{"compound": "Ca6Mg2O", "space_group": "Fm-3m", "method": "PET-OMAD-S (machine-learned potential)", "remark": "without LO-TO splitting", "highest phonon wavenumber at q = 0 (without LO–TO splitting) [1/cm]": 253}
{"compound": "Ag3AlGa2O6", "space_group": "C2/m", "method": "DFT (PBEsol)", "lowest zone-center optical phonon frequency (negative if imaginary) [1/cm]": -54.28}
{"compound": "Ga1 I4 Na1 Rb2", "space_group": "P2/m, no. 10", "method": "r2SCAN+SOC", "enthalpy of formation [eV atom⁻¹]": -1.39}
{"compound": "Cu1 Ir2 Zn1", "space_group": "P4mm, no. 99", "system": "uniaxial [100] strain of +0.75%", "method": "DFT (PBEsol)", "near-Fermi-level density of states (DOS, window half-width ≈ 0.2 eV) [states/eV per atom]": 0.745, "average Fermi velocity [10⁵ m/s]": 3.557, "energy difference ΔE with respect to the unstrained lattice [meV per atom]": 0.655, "uniaxial tensile stress (negative in compression) [GPa]": 1.936}
{"compound": "parascandolaite (potassium trifluoromagnesate)", "method": "r2SCAN meta-GGA", "cell length a [Å]": 3.971, "theoretical density [g/cm³]": 3.194, "average distance from each atom to its closest neighbor [Å]": 2.150, "shortest center-to-vertex distance in the Mg coordination polyhedron [Å]": 1.985, "longest Mg–X distance (X = first-shell neighbor) [Å]": 1.985, "measured": "a = 3.99 Å (diffraction), density = 3.15 g/cm³ (perovskite, single crystal, 293 K, bulk density)"}
{"compound": "S1 Se1 Zn2", "space_group": "P-4m2, no. 115", "system": "pressure: 3 GPa", "method": "DFT-LDA", "mean atomic volume [Å³/atom]": 19.3}
{"compound": "Al1 Ga1 S2 Se1", "space_group": "Cm, no. 8", "system": "uniaxial [010] strain of -1.2%", "method": "DD-PBE0", "calculated VBM–CBM gap [eV]": 3.11}
{"compound": "ScAlN2", "space_group": "C2/m", "method": "DFT (PBEsol)", "calculated VBM–CBM gap [eV]": 0.69}
{"compound": "Ta2MoW3", "space_group": "Cmmm", "method": "MACE-MPA-0 (machine-learned potential)", "lowest zone-center optical phonon frequency (negative if imaginary) [1/cm]": 59.22}
{"compound": "Co1 V2", "space_group": "I4/mcm, no. 140", "method": "r2SCAN meta-GGA", "near-Fermi-level density of states (DOS, window half-width ≈ 0.2 eV) [states/eV per atom]": 1.079, "unscreened plasma energy averaged over polarisation directions [eV]": 3.297, "ab-plane unscreened plasma frequency [eV]": 3.387, "Drude plasma frequency for light polarized along c [eV]": 3.108, "direction-averaged resistivity scaling figure of merit (ρ_0λ) [10⁻¹⁶ Ω m²]": 10.02, "resistivity–mean free path product in the basal plane [10⁻¹⁶ Ω m²]": 9.809}
{"compound": "tetragonal germanium(IV) oxide", "system": "uniaxial [001] strain of -1%", "method": "rigid-ion Morse (force field)", "energy difference ΔE with respect to the unstrained lattice [meV per atom]": 1.405, "uniaxial tensile stress (negative in compression) [GPa]": -4.828}
{"compound": "As1 Mg2 P1 Rb2", "space_group": "P4mm, no. 99", "method": "r2SCAN meta-GGA", "mean atomic volume [Å³/atom]": 27.7}
{"compound": "Bi1 Br2 I4 K2 Tl1", "space_group": "P1, no. 1", "method": "DD-PBE0", "calculated smallest direct gap [eV]": 3.311}
{"compound": "Ca1 Mn1 P2 Rh1", "space_group": "I-4m2, no. 119", "system": "uniaxial [100] strain of -1%", "method": "HSE06 hybrid DFT", "near-Fermi-level density of states (DOS, window half-width ≈ 0.2 eV) [states/eV per atom]": 0.259, "energy difference ΔE with respect to the unstrained lattice [meV per atom]": 1.226, "uniaxial tensile stress (negative in compression) [GPa]": -2.659}
{"compound": "barium zinc oxysulfide", "space_group": "Cmcm, no. 63", "method": "DSH", "calculated VBM–CBM gap [eV]": 4.12, "measured": "band gap = 3.9 eV (powder, diffuse reflectance)"}
{"compound": "scandium sesquiselenide", "space_group": "Fddd, no. 70", "method": "r2SCAN meta-GGA", "ω_max(Γ) of the simulation cell [1/cm]": 298.5}
{"compound": "Hf4AuZnN2", "space_group": "P-6m2", "method": "HSE06 hybrid DFT", "enthalpy of formation [eV atom⁻¹]": -1.05}
{"compound": "Li1 N1 O1 Si1", "space_group": "Pmmn, no. 59", "method": "GW (G0W0 from HSE06)", "calculated smallest direct gap [eV]": 6.531}
{"compound": "Co1 Ni3 Si8", "space_group": "Pm-3m, no. 221", "system": "-2.25% strain along the [110] axis, no transverse cell relaxation", "method": "HISS", "near-Fermi-level density of states (DOS, window half-width ≈ 0.4 eV) [states/eV per atom]": 0.089}
{"compound": "Cd1 In2 Pt9", "space_group": "P-3m1, no. 164", "method": "HSE06 hybrid DFT", "mean atomic volume [Å³/atom]": 16.0}
{"compound": "Cr1 Ga1 Ru2", "space_group": "Fm-3m, no. 225", "method": "SevenNet-l3i5 (machine-learned potential)", "mean atomic volume [Å³/atom]": 13.5}
{"compound": "Mg1 Pb3 Sn2 Te6", "space_group": "P3m1, no. 156", "method": "r2SCAN meta-GGA", "mean atomic volume [Å³/atom]": 32.6}
{"compound": "V1 W3", "space_group": "P4/mmm, no. 123", "method": "r2SCAN meta-GGA", "mean atomic volume [Å³/atom]": 15.3}
{"compound": "Ge1 Hf2 Sb3", "space_group": "P-4m2, no. 115", "method": "PET-OMat-S (machine-learned potential)", "remark": "without LO-TO splitting", "highest phonon wavenumber at q = 0 (without LO–TO splitting) [1/cm]": 185}
{"compound": "L10 MnPd", "space_group": "P4/mmm", "method": "MS-PBEl", "near-Fermi-level density of states (DOS, window half-width ≈ 0.4 eV) [states/eV per atom]": 0.353, "maximum spin magnetic moment on a single atom [Bohr magnetons]": 4.076, "measured": "MnPd (CuAuI type, P4/mmm): ordered moment = 4.4 μB (for Mn, 298 K, neutron diffraction)"}
{"compound": "Ac1 Lu1 S3", "space_group": "Cmcm, no. 63", "method": "HSE06 hybrid DFT", "calculated VBM–CBM gap [eV]": 1.76}
{"compound": "Ge2 Pd6 Si1", "space_group": "P-6, no. 174", "method": "MACE-MPA-0 (machine-learned potential)", "remark": "without LO-TO splitting", "highest phonon wavenumber at q = 0 (without LO–TO splitting) [1/cm]": 301}
{"compound": "CaO2", "space_group": "Immm", "method": "AM05", "mean atomic volume [Å³/atom]": 12.7}
{"compound": "Al4 In1 P4 Sb1", "space_group": "Cm, no. 8", "method": "HSE06 hybrid DFT", "compression modulus [GPa]": 78}
{"compound": "Cl4 O1 Os1 Tl1", "space_group": "C2/m, no. 12", "method": "HSE06 hybrid DFT", "remark": "doubtful: it includes the strain energy of another functional's geometry", "enthalpy of formation [eV atom⁻¹]": -0.72}
{"compound": "Pt1 Te1", "space_group": "R-3m, no. 166", "method": "HISS", "near-Fermi-level density of states (DOS, window half-width ≈ 0.2 eV) [states/eV per atom]": 0.371, "average Fermi velocity [10⁵ m/s]": 9.716}
{"compound": "Al1 Ta1", "space_group": "P4/nmm, no. 129", "method": "HSE12s+SOC", "calculated VBM–CBM gap [eV]": 0.00, "measured": "Al1 Ta1 (phase not stated): band gap = 0 eV (metallic, no gap)"}